Computed values

When FeSc5HfSb2 (No. 38) is calculated with MACE-MPA-0 (machine-learned potential), the cell volume per atom is 22 Å3/atom.
When GaAlIn2SSe3 (No. 156) is calculated with PET-OMat-S+D3(BJ) (machine-learned potential), the cell volume per atom is 26 Å3/atom.
We ran PBEsol on ScGaN2 (P4/mmm) and found that its cell volume per atom is 10 Å3/atom.
When In4GaB3Al2Sb10 (No. 5) is calculated with r2SCAN, the cell volume per atom is 28 Å3/atom.
We ran PET-OMat-S (machine-learned potential) on GeSi2N4 (No. 11) and found that its cell volume per atom is 11 Å3/atom.
When Al3In2P5 (No. 44) is calculated with GFN1-xTB (tight binding), the cell volume per atom is 23 Å3/atom.
We ran MACE-MPA-0+D3(BJ) (machine-learned potential) on SnO2 (No. 152) and found that its cell volume per atom is 16 Å3/atom. As measured, SnO2 (P42/mnm) has a volume of 11.91 Å³/atom (diffraction).
When TaScGe4 (No. 22) is calculated with PET-OMAD-S (machine-learned potential), the cell volume per atom is 17 Å3/atom.
We ran rigid-ion Morse (force field) on Ti2NiMnO6 (No. 146) (remark: not the ground state) and found that its cell volume per atom is 11 Å3/atom.
We ran MACE-MPA-0+D3(BJ) (machine-learned potential) on MgSiO3 (No. 12) and found that its cell volume per atom is 9 Å3/atom. Experiment gives MgSiO3 (Pbca) a volume of 10.42 Å³/atom (diffraction).
We ran PBEsol on In3Ga2AlAs3N3 (P3m1) and found that its cell volume per atom is 19 Å3/atom.
We ran PBEsol on ZnCdSn2O4 (No. 123) and found that its cell volume per atom is 14 Å3/atom.